First-principles data

[r2SCAN meta-GGA] hexagonal SrCuGe(11-20) surface in #194, slab thickness = 8.3 Å: surface energy = 1.01 J/m2
[SevenNet-l3i5 (machine-learned potential)] Rb2Co2NiS4 in Fmmm (remark: doubtful: it relaxed to a cell whose proportions differ from the given one's by over 8%): lowest optical phonon at the zone centre (negative if imaginary) = 61.79 cm⁻¹
[r²SCAN+rVV10] Sc2GeS in R-3m: density of states within about 0.4 eV of the Fermi level = 0.262 states/eV per atom
[HSE06 hybrid DFT] Cs2Cu3SnF12 in R-3m (remark: not the ground state): calculated widest gap near the Fermi level = 4.259 eV, calculated gap between filled and empty levels = 4.259 eV, largest spin moment on one atom = 0.845 μB; vs measured: Cs2Cu3SnF12 (monoclinic low-temperature phase, P21/c): ordered moment = 0.52 μB (for Cu, 10 K, neutron powder diffraction)
[PET-OMat-S (machine-learned potential)] tetragonal Sc3UCu8Si8 in #107: highest zone-centre vibration of the computed cell = 407.0 cm⁻¹, energy of mixing from UCu2Si2 and ScCu2Si2 in the P4/nmm structure = 5.468 meV/atom
[r2SCAN meta-GGA] tetragonal Fe2CoPt3 in #123, substitutional nickel on the cobalt site, Ni doping level: 25%: lattice constant a = 2.718 Å, lattice constant c = 22.27 Å, mean distance from the doped site to its 12 nearest neighbours = 2.668 Å, change in volume per atom = 0.033 %
[DFT (PBEsol)] ZrTaSi in P4/nmm, (100) surface, 3.8 Å film: calculated band gap = 0.00 eV
[DFT (PBEsol)] tetragonal Hf5C4N(0 0 1) surface in #87, slab thickness = 4.6 Å: work function = 2.95 eV
[PET-OMat-S (machine-learned potential)] tetragonal CoAu2Zn5(1 0 0) surface in #139, slab thickness = 9.8 Å: surface energy = 1.01 J/m2
[HSE06 hybrid DFT] Sc2Se2Te in Immm, (100) surface, 7.8 Å film: calculated smallest direct gap = 1.657 eV
[DFT (PBEsol)] CrCu3Se4 in P-43m, Fe substituting for Cr, 1 in 4: density of states within about 0.4 eV of the Fermi level = 0.367 states/eV per atom, spin polarisation near the Fermi level = 80.73 %, net spin moment of the cell = 6 μB, largest spin moment on one atom = 3.007 μB
[BEEF-vdW] trigonal LaAu2ZnGa2(10-10) surface in #164, slab thickness = 11.4 Å: density of states within about 0.2 eV of the Fermi level = 0.590 states/eV per atom